DFT results

[r²SCAN, harmonic] CuAlO2 (space group R-3m): lowest zone-centre optical mode frequency calculated with r2SCAN (negative if imaginary) = -119 cm⁻¹, highest zone-centre mode frequency from r²SCAN, neglecting LO–TO splitting = 639 cm⁻¹, lowest wavenumber of the cell-doubling phonons calculated with r2SCAN (negative if imaginary) = -97 cm⁻¹, softest unstable phonon frequency calculated with the r2SCAN functional (negative, or 0 if there is none) = -119 cm⁻¹, highest phonon frequency calculated with r2SCAN = 788 cm⁻¹; vs lab value: highest zone-centre phonon = 767 cm⁻¹ (delafossite, powder, Raman spectroscopy)
[r²SCAN+D4] trigonal ZnZrS2Cl2 (space group P-3m1, no. 164): electron density-of-states effective mass = 3.44 mₑ, smallest splitting between the lowest and next conduction bands near the conduction band minimum = 2.23 eV, effective electron mass m_n* in the direction of lowest mass = 0.49 mₑ, energy of the next band above the CBM at the same k-point, relative to the CBM = 2.33 eV, density of states effective mass of holes m_dh = 1.80 mₑ, smallest energy separation to the next band among states near the valence band maximum = 0.00 eV